Compound; Space group; Case; Method; Remark; V/N [Å3/atom]; lab value
zirconium tungsten titanium carbide (Zr2W3TiC6); P4mm; (100)-plane biaxial strain: +2%; PET-OMat-S (machine-learned potential); -; 11.5; -
yttrium lutetium aluminum oxide (YLuAl2O6); P-3m1; +1% [1-100] uniaxial strain; PET-MAD-S 1.6 (machine-learned potential); -; 11.5; -
indium yttrium aluminum nitride (InY2Al4N7); R3m; -; r²SCAN; -; 13.2; -
tantalum niobium carbide (TaNb5C6); R32; -; r²SCAN; -; 13.1; -
ordered Cs0.6Na0.4Cl0.6I0.2Br0.2; I-4m2; -; r²SCAN; -; 41.5; -
hafnium palladium selenide (HfPd2Se6); C2/m; (010)-plane biaxial strain: +2%; rVV10; -; 24.7; -
HgCd2SeTe2; Imm2; -; PBEsol; -; 25.5; -
MnNF; Pmn2_1; at 2 GPa; MACE-MPA-0 (machine-learned potential); -; 11.5; -
Zn2SiO4-V; Imma; (001)-plane biaxial strain: +3%; r²SCAN; -; 10.2; unstrained Zn2SiO4 (Imma): volume 9.90 Å³/atom (diffraction)
ordered In0.25Al0.75As; Fmmm; -; MACE-MPA-0 (machine-learned potential); -; 19.8; -
bismuth nickel oxide (BiNiO3); Imma; -; PBEsol; doubtful; 10.9; -
ZrTiZnGa; I-4m2; -1.2% biaxial strain in the (001) plane; PBEsol; -; 16.3; -